## β-NaFeO2-type LiInSe2, (010) slab, 12.8 Å film
DFT-PBE results
theoretical band gap: 1.79 eV
experiment: bulk LiInSe2 (Pna21): band gap 2.83 eV (300 K, UV-vis-NIR transmission)

## N4 Ti3 Zr1 (C2/m, no. 12), (010) slab, 7.7 Å film
DFT-PBEsol results
theoretical band gap: 0.00 eV

## 2H-WSe2 (P6_3/mmc, no. 194)
HSE06@PBE results
theoretical band gap: 1.43 eV
experiment: band gap 1.2 eV (layer-type)

## Pb6S5Se (C2/m)
HSE06@PBE results
theoretical band gap: 0.63 eV

## Ge1 Ru2 Si1 (P2_1, no. 4)
DFT-PBEsol results
remark: doubtful: the gap is so narrow that the bands may be crossed or inverted
theoretical band gap: 0.14 eV
experiment: RuSi0.5Ge0.5 (alloy, P213): band gap 0.2 eV (electrical transport)

## Ag2 Br1 I1 (R3m, no. 160), (11-20) slab, 6.7 Å film
DFT-PBE results
theoretical band gap: 1.95 eV

## WMo2S3Se3 (Cm)
HSEsol results
theoretical band gap: 1.21 eV

## Na2S3 (Cmc21)
HSE03 results
theoretical band gap: 2.01 eV

## La3 Pb7 (Cmmm, no. 65)
DFT (LDA) results
theoretical band gap: 0.00 eV

## C1 S1 Si1 Zn1 (R3m, no. 160)
DFT-HSE06 results
theoretical band gap: 1.83 eV

## In1 N1 (F-43m, no. 216), (110) slab, 10.6 Å film
revPBE+D3(BJ) results
theoretical band gap: 0.49 eV
experiment: bulk In1 N1 (zincblende, F-43m): band gap 0.61 eV (direct)

## beta-Ge3N4, (0001) slab, 6.2 Å film
HSE06@PBE results
theoretical band gap: 2.19 eV

## 1T-Sc2CCl2 (P-3m1), sheet, 1 layer
HSEsol results
theoretical band gap: 1.66 eV

## beta-tin Si (I41/amd), (001) surface, 22.4 Å film
DFT-PBE results
theoretical band gap: 0.00 eV
experiment: bulk Si (diamond cubic, Fd-3m): band gap 1.12 eV (300 K, absorptance spectroscopy with Tauc analysis)

## Ge1 Si1 Sn2 (R3m, no. 160), (11-20) slab, 4.3 Å film, hydrogen-capped
DFT-HSE06 results
theoretical band gap: 2.42 eV

## O1 Zn1, (10-10)-oriented film, about 14 Å thick, with Mg for the outermost Zn
DFT-r2SCAN results
theoretical band gap: 1.51 eV